- rock-salt ScS in Fm-3m, (001) surface, 7.7 Å film: PBEsol surface formation energy 0.59 J m-2
- Ag3AsO4 in P-43n: PBE+D3 (remark: doubtful) electronic density of states near the Fermi level (within about 0.4 eV) 0.091 states/eV per atom
- HfMoN2 in P-6m2, #187, (11-20)-oriented surface, 3.6 Å thick: PBE E_vac − E_F 3.08 eV
- In2GaN3 in P3m1, #156: HSE06 (remark: doubtful) calculated largest energy gap near the Fermi level 0.954 eV
- hexagonal Na3Sb in P6_3/mmc, #194: HSE06@PBE calculated band gap E_g 0.96 eV [observed: band gap = 1.1 eV (hexagonal, n-type photocathode)]
- HfVS4 in P2/m, #10, ultrathin sheet, 1L: LDA electronic density of states near the Fermi level (within about 0.2 eV) 0.551 states/eV per atom, spin polarization near E_F 68.42 %, maximum atom-resolved spin moment 0.895 Bohr magnetons
- Y2Sc2AlN5 in Cm, #8: vdW-DF-cx (remark: doubtful: it includes the strain energy of another functional's geometry) formation energy per atom -2.00 eV/atom
- SrBr2 in Pnma, #62, (1 0 0)-oriented surface, 5.8 Å thick: PBEsol (remark: doubtful: it includes the strain energy of another functional's geometry) surface formation energy 0.15 J m-2
- In2AlGaO6 in R3: MACE-MPA-0 (machine-learned potential) average volume per atom 11.0 Å³ per atom
- 2H-WSSe, ultrathin sheet, 3L: PBE+D3(BJ) calculated band gap E_g 0.37 eV [observed: WSSe (P3m1): optical gap = 1.9 eV (film, 1 layer, 0 K, photoluminescence)]
- Hf2ZrTi2N5 in Imm2, #44: PBEsol formation energy per atom -1.94 eV/atom
- PtS2 in P-3m1, #164, ultrathin sheet, 1L: PBE+D3(BJ) (remark: doubtful) directionally averaged hole effective mass (harmonic mean) 1.509 m₀
- ilmenite-type MgSnO3, (0001)-oriented surface, 4.8 Å thick: PBE calculated band gap E_g 3.02 eV [observed: MgSnO3 (phase not stated): optical gap = 3.38 eV (film, direct allowed, spray-deposited from 1:1 Mg:Sn solution, annealed at 500 C, Tauc plot)]
- TiSiC2 in P6_3mc, #186: LDA calculated largest energy gap near the Fermi level 0.965 eV, calculated E_LUMO − E_HOMO 0.965 eV
- baddeleyite-type TiO2, Nb_Ti, Nb doping level: 25%: PBE calculated largest energy gap near the Fermi level 2.249 eV, calculated E_LUMO − E_HOMO 0.000 eV [observed: undoped TiO2 (phase not stated): band gap = 3.3 eV]
- GaAlN2 in P3m1, #156, (11-20)-oriented surface, 6.3 Å thick: vdW-DF conduction band minimum below the vacuum level 3.51 eV